Simulation summary

Q: What does r2SCAN meta-GGA give for MgMnSTe in P4/mmm, tetragonal (remark: not the ground state)?
A: The volume is 21.9 Å³/atom.

Task: estimate the HSE06 hybrid DFT result for chalcopyrite cadmium germanium phosphide (+1.6% biaxial strain in the (110) plane).
Answer: computed E_g^dir 1.580 eV, median energy of optical excitations 4.740 eV, elastic strain energy 5.026 meV/atom and average in-plane normal stress (+ tensile, − compressive) 2.280 GPa
Measurements on unstrained CdGeP2 (I-42d) find a band gap of 1.8 eV.

Task: estimate the r2SCAN meta-GGA result for Cr₂NiCu in P4/mmm, tetragonal.
Answer: ΔH_f 0.17 eV/atom

Task: estimate the DFT (PBEsol) result for Ag2CuIn4 in C2/m (at 3 GPa).
Answer: volume 19.7 Å³/atom

Task: estimate the HSE06+BSE result for CBrAs in R3m, rhombohedral (-1.5% biaxial strain in the (0001) plane, other dimensions held).
Answer: ground-state direct-exciton binding energy 2.546 eV and lowest bright exciton energy 3.275 eV

Q: What does PET-OMat-S (machine-learned potential) give for MoWB4 in R-3m (R-3m order with 0% unlike pairs)?
A: The volume is 9.2 Å³/atom.

Task: estimate the rev-vdW-DF2 result for zirconium molybdate in P3̄m1, trigonal (+2% uniaxial strain along [1-100]) (remark: doubtful).
Answer: directionally averaged hole effective mass (harmonic mean) 2.885 mₑ

Q: What does MACE-MPA-0 (machine-learned potential) give for InB₃P₄ in P4̄m2, tetragonal (remark: without LO-TO splitting)?
A: The highest-frequency Γ mode without LO–TO splitting is 525 1/cm.

Task: estimate the MACE-MPA-0 (machine-learned potential) result for DyAgSe2 in R-3m.
Answer: B_0 50 GPa

Task: estimate the DFT (PBEsol) result for RbAsBr₄ in C2, monoclinic.
Answer: volume 36.7 Å³/atom

Task: estimate the MS1 result for BaMoSe₃ in P6₃/mmc, hexagonal (at 1 GPa).
Answer: magnetic moment 0.29 μB per atom

Q: What does HSE06+D3 give for Bi5SbS4Te5 in P3m1 (+2% biaxial strain in the (0001) plane)?
A: The out-of-plane strain normal to (0001) is -2.134 %.

Q: What does DFT-LDA give for NaCu₂LaP₂ in P3̄m1, trigonal?
A: The mean density of states in a window of roughly ±0.2 eV centred on E_F is 0.136 states/eV per atom.

Q: What does MACE-MPA-0+D3(BJ) (machine-learned potential) give for InAl₅As₄P₂ in P3m1, trigonal (at 2 GPa)?
A: The volume is 22.3 Å³/atom.

Task: estimate the DFT (PBEsol) result for MnIr₄CuGa₂ in P4/mmm, tetragonal.
Answer: magnetic moment 0.00 μB per atom

Q: What does DFT (PBEsol) give for La₂FeIr₄Ge₃ in P4̄m2, tetragonal (remark: not the ground state)?
A: The polycrystalline transverse sound velocity is 2.201 km/s and the Debye temperature from elastic wave velocities is 280.6 K.

Q: What does DFT-LDA give for BaPdAgGa in R3m, rhombohedral?
A: The computed band-gap energy is 0.00 eV.

Q: What does rev-vdW-DF2 give for Ga2TeS in R3m (-3% uniaxial strain along [1-100])?
A: The volume is 25.8 Å³/atom.

Task: estimate the r2SCAN meta-GGA result for an ultrathin sheet of HfSnSSe₃.
Answer: E_vac − E_VBM 6.27 eV

Q: What does r2SCAN+rVV10 give for CO2 in Pnma?
A: The directionally averaged hole effective mass (harmonic mean) is 4.148 mₑ.

Task: estimate the TASK result for C17H22B10 in P-1 (at 2 GPa).
Answer: computed band-gap energy 2.26 eV

Task: estimate the HSE06 hybrid DFT result for In₃AuAl₃Ge₂ in P6̄2m, hexagonal.
Answer: ΔH_f -0.01 eV/atom

Q: What does HSE06 hybrid DFT give for MnFe₄Pt₃ in Pmm2, orthorhombic (on the lattice of MnFe4Ni3) (remark: doubtful: it relaxed to a cell whose proportions differ from the given one's by over 8%)?
A: The mean density of states in a window of roughly ±0.2 eV centred on E_F is 0.217 states/eV per atom, the spin polarisation in the vicinity of the Fermi level is -9.63 % and the largest single-site spin moment (m_max) is 3.878 μB.

Task: estimate the MACE-MPA-0 (machine-learned potential) result for MgLuCu₂ in Amm2, orthorhombic.
Answer: volume 18.6 Å³/atom